At the r2SCAN meta-GGA level, the (11-20) surface of Ga5P2As3 in R3m (6.0 Å film) shows a CBM depth below vacuum of 4.77 eV.
At the HSE06@PBE level, a sheet of α-PtO2 in P-3m1 (1 layer) shows a CBM depth below vacuum of 4.95 eV.
According to PBE+D3(BJ), the (0 0 1) α-cristobalite GeO2 surface in P41212 (film thickness 5.5 Å) has a CBM depth below vacuum of 5.87 eV.
At the revTPSS level, the (0 0 1) ZnSn2O5 surface in Cmcm (film thickness 5.1 Å) shows a CBM depth below vacuum of 5.76 eV.
According to rev-vdW-DF2, a sheet of BiMoN3 in P4mm (1 layer) (remark: doubtful) has a CBM depth below vacuum of 8.19 eV.
At the r2SCAN+D4 level, the (110) surface of BaThTe4 in C2/m (5.7 Å film) shows a CBM depth below vacuum of 3.98 eV.
At the HSE06@PBE level, the (11-20) surface of In2PAs in P3m1 (4.2 Å film) shows a CBM depth below vacuum of 3.32 eV.
At the DFT-LDA level, the (11-20) CdHg2Te3 surface in P3m1 (film thickness 9.2 Å) shows a CBM depth below vacuum of 4.28 eV.
At the PBE+D3(BJ) level, a 2D slab of SnZnSe2 in R3m (2-layer slab) (remark: doubtful) shows a CBM depth below vacuum of 3.99 eV.
According to DFT (PBEsol), the (0 1 0) ordered Mg0.6Cd0.4O surface in Immm (film thickness 4.4 Å) has a CBM depth below vacuum of 3.46 eV.
At the PBEsol0 level, the neutral point defect Vac(O) (site 3 of 4) in a sheet of W4S3O5 (supercell size: 36 atoms) (remark: doubtful) shows a CBM depth below vacuum of 3.81 eV.
According to DFT-LDA, the (010) surface of HfSiO4 in Cmmm (13.0 Å film) has a CBM depth below vacuum of 6.12 eV.
At the PBE+D3(BJ) level, a 2D slab of 2H-PbI2 (3-layer slab) shows a CBM depth below vacuum of 3.84 eV.
At the rev-vdW-DF2 level, the (11-20) GeSiCSn surface in P3m1 (film thickness 7.5 Å) shows a CBM depth below vacuum of 4.26 eV.
At the PBE+D3(BJ) level, a sheet of Bi2Sb2SeTe5 in Cm (2 layers) (remark: doubtful) shows a CBM depth below vacuum of 4.42 eV.
Measurements on InSe (layered, R3m) find an electron affinity of 4.45 eV (few layers). At the rev-vdW-DF2 level, a 2D slab of beta-InSe (3-layer slab) shows a CBM depth below vacuum of 5.02 eV.